crystal, symmetry, case, experiment, method, remark, result
GaAlP₂O₈, C2, -, -, DFT-LDA, -, energy of formation -2.71 eV/atom
famatinite Cu3SbS4, I-42m, +1% uniaxial strain along [100], "Cu3SbS4 (I-42m): highest zone-centre phonon = 340 cm⁻¹ (nanostructure, micro-Raman)", SevenNet-l3i5 (machine-learned potential), without LO-TO splitting, top optical phonon 305 cm-1
ZnCaBaCs₂Se₄, Cm, -, -, GGA-PBEsol, -, static permittivity 12.5
tetragonal PbTiO3, P4mm, -1.2% uniaxial strain along [100], -, r²SCAN, -, calculated smallest direct gap 3.133 eV
Zn₂SiGeSe₆, R3, uniaxial strain ε = +1.5% along [0001], -, r2SCAN+D3(BJ), without LO-TO splitting, top optical phonon 361 cm-1
CaSn2Te3, P-3m1, -, -, GGA-PBEsol, -, hole mass (harmonic mean over directions) 0.120 m_e; shear modulus (Hill average) 26.23 GPa; Young's modulus (Hill average) 65.73 GPa; elastic constant C11 76.81 GPa; elastic constant C12 20.72 GPa
L12 AlPt₃, -, uniaxial strain ε = -0.75% along [111], -, mBEEF, -, "density of states within about 0.2 eV of the Fermi level 0.567 states/eV per atom; mean Fermi velocity 4.077 10⁵ m/s; energy relative to the unstrained cell 0.928 meV/atom; uniaxial stress, positive in tension -2.833 GPa"
tetragonal yttrium dicarbide, I4/mmm, "under uniaxial strain of +2% in the [110] direction, other dimensions fixed", -, HISS, without LO-TO splitting, top optical phonon 1781 cm-1
Hf₂N₂S, P3̄m1, -, -, HSE, -, calculated smallest direct gap 2.976 eV
Ga₅P₂As₃, I4̄m2, -, -, PET-OMat-S (machine-learned potential), -, lowest optical phonon at the zone centre (negative if imaginary) 60.44 cm⁻¹; mean lattice thermal conductivity at 300 K 23.30 W/(m K); lattice thermal conductivity across the c axis at 300 K 26.95 W/(m K); mean lattice thermal conductivity at 300 K with a single isotope of each element 23.73 W/(m K)
CuW₅, P4/mmm, -, -, r²SCAN, -, density 17.86 g/cm³; mean distance to the nearest neighbour 2.690 Å; lattice constant a 3.205 Å; lattice constant c 8.895 Å; mean distance from the W site to its 14 nearest neighbours 2.897 Å
Pd₂HfSr, P4/mmm, -, -, HSE, -, volume 22.0 Å³/atom
AlGa₃As₄, Cm, -, -, MACE-MPA-0 (machine-learned potential), -, lowest optical phonon at the zone centre (negative if imaginary) 56.30 cm⁻¹
Hg4SSe2Te, R3m, -, -, Stillinger-Weber (force field), without LO-TO splitting, top optical phonon 330 cm-1
V₂Hf₂CN₃, Cmmm, -, -, PET-OMat-S (machine-learned potential), -, lowest optical phonon at the zone centre (negative if imaginary) 126.7 cm⁻¹
GaPt₂Sr₂Ge, P4mm, -, -, HSE, -, volume 24.4 Å³/atom
SrCaPtAl, R3m, -, -, GGA-PBEsol, -, volume 30.6 Å³/atom
Ag₂MgGeSe₄, I4̄, uniaxial strain ε = +1.6% along [100], -, PET-MAD-S 1.6 (machine-learned potential), without LO-TO splitting, top optical phonon 285 cm-1
Al₂GaInO₆, R3̄, -, -, AM05, -, calculated band gap 3.26 eV
Hg₂MgSSe₂, Cmc2₁, -, -, BLYP, -, volume 29.8 Å³/atom
NbHfP, P6̄2m, -, -, GGA-PBEsol, -, volume 16.3 Å³/atom
ZnLiKTe₂, I4̄m2, -, -, HSE, -, mean electron mass 0.19 m_e
Ga₂CuLiSe₄, I4̄, uniaxial strain ε = -0.75% along [110], -, PET-MAD-S 1.6 (machine-learned potential), -, volume 22.4 Å³/atom
In6AlAs6Sb, R3m, -, -, r²SCAN, -, energy of formation -0.37 eV/atom